Computed values

With DFT-r2SCAN, we obtain for Sr8RuPtO12 (R-3) a net magnetic moment of 0.09 μB/atom.

Calculations on CrHfCN (P21/c) with DFT-PBEsol (remark: doubtful: it relaxed to a cell whose proportions differ from the given one's by over 8%) yield a formation energy of -0.76 eV/atom.

With PET-OMAD-S (machine-learned potential), we obtain for Pb3ZnSe2Te2 (Pmm2) a lowest optical phonon at the zone centre (negative if imaginary) of 23.48 cm⁻¹.

With DFT-r2SCAN, we obtain for Na2SiSe3 (P21/c) a formation energy of -1.01 eV/atom.

With SCAN, we obtain for InAl2P3 (C2/m) (at 1.5 GPa) a computed band gap of 0.80 eV.

Calculations on C10H6As4Te4 (Fmmm) with rVV10 yield a formation energy of 0.41 eV/atom.

Calculations on Mg6Zn3HgS2Te8 (Cm) (+1% biaxial strain in the (100) plane) with DFT-HSE06 yield a longest distance from Mg to its first shell of neighbours of 2.790 Å and a strain normal to the (100) plane of -0.690 %.

Calculations on In3BP4 (R-3m) (at 6 GPa) with DFT-PBEsol yield a computed band gap of 0.00 eV.

Calculations on Rb2Au2SeS5 (C2) with BLYP yield a formation energy of -0.58 eV/atom.

With DFT-r2SCAN, we obtain for Pt5LiAg2 (I4/mmm) a formation energy of -0.22 eV/atom.

Calculations on Ga2SeTe2 (Imm2) (+0.75% uniaxial strain along [100]) with GLLB-SC yield a computed band gap of 2.04 eV. When unstrained Ga2SeTe2 (defect zincblende with ordered vacancy planes, F-43m) is measured, the band gap is 1.22 eV (optical transmission and reflectance).

With DFT-r2SCAN, we obtain for Ni3Mo2Al (P4/mmm) a density of 8.762 g/cm³, a mean distance to the nearest neighbour of 2.553 Å, a lattice constant a of 2.651 Å, a lattice constant c of 10.65 Å and a mean distance from the Ni site to its 14 nearest neighbours of 2.741 Å.